diamond-cubic germanium, (111) surface plane, Ge-terminated, with Ge beneath, from the bulk band edges / HSE06 / ionization energy 4.87 eV; vs measured: ionisation energy = 4.74 eV ((111) face)
C7H7KO6S in No. 2, (001) surface plane, terminated by 2 O, with K beneath, from the bulk band edges / HSE06 / ionization energy 6.85 eV